Computed values

* Cd₂Mg₃S₂Te₃ (space group R3m): DFT-PBEsol theoretical smallest direct gap 0.633 eV
* KTaO₃ (potassium tantalate) (space group Pm3̄m), +0.75% biaxial strain in the (110) plane: DFT-HSE06 theoretical smallest direct gap 4.079 eV [experiment: unstrained KTaO3 (Pm-3m): smallest direct gap 4.35 eV (single crystal, spectroscopic ellipsometry)]
* CdAt₂ (space group R3̄m), at 1.5 GPa: Hartree-Fock+SOC theoretical smallest direct gap 6.851 eV
* In₂Ga₂AlAs₅ (space group R3m): CAM-B3LYP+SOC theoretical smallest direct gap 2.839 eV
* InGa₂Te₂Se (space group Cm), -3% biaxial strain in the (001) plane: rVV10 theoretical smallest direct gap 0.740 eV
* Au3SiF7 (space group Cm): DFT-HSE06 theoretical smallest direct gap 1.874 eV
* Mg₃Zn₃S₂Se₄ (space group Cm), +2% uniaxial strain along [010], other dimensions held: revPBE0 theoretical smallest direct gap 3.699 eV
* LiAgGa₂Se₄ (space group I4̄2m): DD-PBE0+SOC theoretical smallest direct gap 1.619 eV [experiment: Li0.5Ag0.5GaSe2 (alloy, I-42d): band gap 2.2 eV]
* Al₃GaC₂O₂ (space group Fmm2): DFT-PBEsol theoretical smallest direct gap 1.268 eV
* CaO (calcium oxide), +1.6% biaxial strain in the (111) plane: DFT-HSE06 theoretical smallest direct gap 5.637 eV [experiment: unstrained CaO (NaCl type, Fm-3m): smallest direct gap 6.88 eV (single crystal, 2 K, direct gap at X point)]
* chalcopyrite zinc silicon phosphide, +0.8% uniaxial strain along [100]: DFT-HSE06 theoretical smallest direct gap 1.996 eV, energy relative to the unstrained cell 0.382 meV/atom, uniaxial stress, positive in tension 0.863 GPa [experiment: unstrained ZnSiP2 (chalcopyrite, I-42d): smallest direct gap 2.98 eV (A transition, pseudodirect material)]
* Ba2MgF6 (space group I4/mmm), +0.75% biaxial strain in the (001) plane: B1WC theoretical smallest direct gap 8.703 eV
* RbNaMg₂P₂ (space group P4mm): DFT-HSE06 theoretical smallest direct gap 1.959 eV
* Mg3TaN3 (space group Cmcm): DFT-r2SCAN (remark: doubtful: the gap is so narrow that the bands may be crossed or inverted) theoretical smallest direct gap 0.063 eV
* BaZnOSe (space group P63mc): evGW0@r2SCAN theoretical smallest direct gap 3.608 eV
* MgY₄Se₇ (space group Cm), +3% uniaxial strain along [010], other dimensions held: DFT-HSE06 theoretical smallest direct gap 1.993 eV
* BeHg₃S₄ (space group I4̄2m), +1% biaxial strain in the (001) plane, other dimensions held: DFT-r2SCAN theoretical smallest direct gap 0.756 eV
* GaAl5P5As (space group Cm), at 2 GPa: DFT-HSE06 theoretical smallest direct gap 2.519 eV
* MgAcSiBr (space group R3̄m), on the lattice of MgAcGeBr: rVV10 theoretical smallest direct gap 1.027 eV
* InAlPAs (space group R3m), +1% biaxial strain in the (0001) plane, other dimensions held: N12 theoretical smallest direct gap 1.352 eV
* CsRb₂KH₄ (space group P4/mmm), -4.5% biaxial strain in the (001) plane, other dimensions held: DFT-HSE06 theoretical smallest direct gap 3.102 eV, energy relative to the unstrained cell 12.43 meV/atom, mean in-plane stress, positive in tension -1.788 GPa
* Al₃P₂As (space group P3m1): ωB97X theoretical smallest direct gap 7.792 eV
* Mg2Pb3S5 (space group R-3m), +1% uniaxial strain along [1-100]: DFT-HSE06 theoretical smallest direct gap 1.365 eV, energy relative to the unstrained cell 0.492 meV/atom, uniaxial stress, positive in tension 0.688 GPa
* moganite (silica), +0.5% biaxial strain in the (010) plane: PBEsol+D3 theoretical smallest direct gap 6.020 eV [experiment: unstrained SiO2 (P42/mnm): optical gap 8.75 eV (single crystal, 290 K, optical absorption threshold)]
* Sc2S2BrI (space group Pmm2): r2SCAN+rVV10 theoretical smallest direct gap 2.100 eV
* Pb₂AlNbO₆ (space group Fm3̄m): DFT-HSE06 theoretical smallest direct gap 3.744 eV, hole mass (harmonic mean over directions) 0.424 m_e
* LiIBr₂ (space group P6₃/mmc), +2% uniaxial strain along [1-100], other dimensions held: DFT-r2SCAN theoretical smallest direct gap 1.022 eV
* ZnGeN2 (space group I-42d), -1% biaxial strain in the (001) plane: WC theoretical smallest direct gap 1.687 eV [experiment: unstrained ZnGeN2 (orthorhombic, Pna21): band gap 3.3 eV (direct)]
* Zn₂TiO₄ (zinc orthotitanate) (space group Fd3̄m): DFT (LDA) theoretical smallest direct gap 3.517 eV [experiment: optical gap 3.56 eV (cubic inverse spinel, direct Tauc plot, phase assigned within multiphase powder, diffuse reflectance Tauc plot)]
* LaScIn2O6 (space group R-3), +0.8% uniaxial strain along [11-20]: DFT-HSE06 theoretical smallest direct gap 4.495 eV
* Ga₂SeTe₂ (space group Cc), -1.5% biaxial strain in the (010) plane, other dimensions held: evGW0@r2SCAN theoretical smallest direct gap 2.179 eV [experiment: unstrained Ga2SeTe2 (defect zincblende with ordered vacancy planes, F-43m): band gap 1.22 eV (optical transmission and reflectance)]
* HgPb₃Se₃Te (space group R3m), at 4 GPa: WC (remark: doubtful: the gap is so narrow that the bands may be crossed or inverted) theoretical smallest direct gap 0.132 eV